Simulation summary

When KSbTe2 [R-3m] is calculated with DD-r²SCANH with spin-orbit coupling, the theoretical band-gap energy is 1.10 eV. When TaCuS3 [Pnma] is calculated with HSE, the theoretical band-gap energy is 1.05 eV. In the lab, TaCuS3 (Pnma) shows an optical gap of 1.0 eV (roughly, at an unstated temperature, by diffuse reflectance, on a powder).